DFT results

Crystal  Space group  Case  lab value  Functional  Remark  Result
Mg6PdIn2  P-62m  -  -  HSE06  doubtful: it includes the strain energy of another functional's geometry  enthalpy of formation -0.31 eV atom⁻¹
CGeSi6  P3m1, trigonal  +0.5% biaxial strain in the (0001) plane  -  r²SCAN  -  V/N 18.1 Å³/atom
AsO4Tl3  P63, hexagonal  -  -  r²SCAN  -  V/N 21.5 Å³/atom
P2Se3  P-3m1  -  -  MACE-MPA-0+D3(BJ) (machine-learned potential)  -  G_VRH 19.17 GPa; Hill Young's modulus EH 50.46 GPa; elastic stiffness constant C11 77.16 GPa; elastic stiffness constant C12 33.98 GPa; elastic stiffness constant C13 30.51 GPa; elastic stiffness constant C33 68.65 GPa
KORb  R-3m, rhombohedral  -  -  HSE06  -  conduction-band effective mass 0.39 m_e
Ti4Zn3Hg  I4/mmm  -  -  MACE-MPA-0 (machine-learned potential)  without LO-TO splitting  highest optical phonon frequency at Γ 261 cm^-1
ordered In0.5Ga0.125Al0.375As  I-4m2, tetragonal  -  -  HSE06  doubtful: it includes the strain energy of another functional's geometry  enthalpy of formation -0.46 eV atom⁻¹
Hf4N3  I4/mmm, tetragonal  -  -  HSE06  -  average DOS within approximately ±0.2 eV of the Fermi level 0.331 states/eV per atom
Sr2AsI  R-3m  +1.5% uniaxial strain along [1-100]  -  HSE06  -  computed energy gap 2.20 eV
chalcopyrite MgN2Si  -  -  MgN2Si (Pna21): density 3.12 g/cm³ (X-ray density, X-ray powder diffraction)  r²SCAN  -  calculated density 3.161 g/cc; average nearest-neighbor distance 1.836 Å; a-axis lattice constant 4.592 Å; unit cell dimension c 8.012 Å; mean distance d_avg of the 4 nearest atoms from the Mg site 2.093 Å
half-Heusler PtSbSc  F-43m, cubic  -  -  r²SCAN  -  incompressibility 124 GPa
AlB3P4  Cm, monoclinic  -0.8% biaxial strain in the (010) plane  -  r²SCAN  -  energy relative to the unstrained structure 2.085 meV per atom; avg. in-plane stress (+ = tension) -2.940 GPa
AlGa2PSb2  P3m1, trigonal  -  -  PET-OMat-S (machine-learned potential)  -  enthalpy of formation -0.17 eV atom⁻¹
O5Sb2Zr  Cmc21, orthorhombic  -  -  r²SCAN+D3(BJ)  doubtful: it includes the strain energy of another functional's geometry  enthalpy of formation -2.21 eV atom⁻¹
zinc-blende ZnSe  F-43m  -  electron mobility 530 cm²/(V s) (zincblende, 298 K), hole mobility 28 cm²/(V s) (298 K)  PBEsol on HSE06 bands + SOC  -  directionally averaged electron mobility at 300 K 741.0 cm² V⁻¹ s⁻¹; electron mobility μe in the loading direction at T = 300 K 741.0 cm² V⁻¹ s⁻¹; electron mobility μe at 300 K averaged over directions normal to the stress axis 741.0 cm² V⁻¹ s⁻¹; isotropically averaged hole mobility (T = 300 K) 68.30 cm² V⁻¹ s⁻¹; μp (∥ stress, 300 K) 68.30 cm² V⁻¹ s⁻¹; mean hole mobility transverse to the applied stress at 300 K 68.30 cm² V⁻¹ s⁻¹
InGa3N4  Pmm2  -  InGa3N4 (alloy, P63mc): band gap 2.55 eV (film, 105 nm, 295 K, optical transmission)  WC  -  computed smallest direct gap 0.897 eV